Calculated properties

formula  space group  system  method  result  experiment
BaCu$_{2}$S$_{2}$  No. 14  -  hybrid DFT (HSE06)  calculated bandgap energy 2.19 eV  BaCu2S2 (phase not stated): band gap = 2.3 eV
W4B  C2/m  -  DFT (r2SCAN)  mass density 17.80 g/cm3; energy relative to competing phases 171 meV per atom; E$_{coh}$ 7.60 eV per atom; N(E$_{F}$) 0.44 per eV per atom  -
KGaH4  Pnma  -  DFT (r2SCAN)  mean ΔE for complete H$_{2}$ loss 0.57 eV per molecule; theoretical gravimetric H$_{2}$ release capacity 3.57 %  -
YZnGaO$_{4}$  No. 8  -  DFT (r2SCAN)  calculated bandgap energy 2.93 eV  -
Mg3CoFeS5  P1  -  DFT (r2SCAN)  ΔE$_{f}$ -1.15 eV per atom  -
Cr2P  Pnma  -  DFT (PBEsol)  average volume per atom 11.4 Å3/atom  Cr2P (Imm2): volume = 12.10 Å³/atom (diffraction)
Ba5AuSb3  P63/mcm  -  DFT (r2SCAN)  modulus of rigidity 12 GPa; modulus of elasticity in tension 33 GPa  -
Ca(BH4)2  P42/m  -  DFT (r2SCAN)  net spin moment 0.00 μB/atom  -
Sr$_{2}$ErRuO$_{6}$ double perovskite  -  -  DFT (r2SCAN)  dominant hopping parameter t for the frontier d bands 0.115 eV; frontier d-level spread 0.01 eV; bandwidth W of the frontier d states 1.08 eV; number of dimensions spanned by the strong hopping paths 3  -
Ni$_{3}$Cr$_{4}$NbO$_{12}$  No. 146  -  r2SCAN+U  mass density 5.56 g/cm3  -
GeSe3  C2221  -  r2SCAN+rVV10  ΔE$_{f}$ -0.19 eV per atom  -
Pb$_{2}$AsI  No. 166  -  hybrid DFT (HSE06)  calculated bandgap energy 0.00 eV  -
TiO2  Pnma  -  DFT (r2SCAN)  bulk elastic modulus 24 GPa  TiO2 (rutile, P42/mnm): bulk modulus = 215 GPa
Mg$_{2}$CdTe$_{3}$  No. 9  (13$\bar{3}$) slab  r2SCAN+rVV10  surface energy per unit area 0.44 J/m2  -
GaTiAsO$_{6}$  No. 163  -  r2SCAN+rVV10  average volume per atom 9.4 Å3/atom  -
MoRe$_{4}$C$_{3}$  No. 187  (0001) slab  DFT (r2SCAN)  surface energy per unit area 3.68 J/m2  -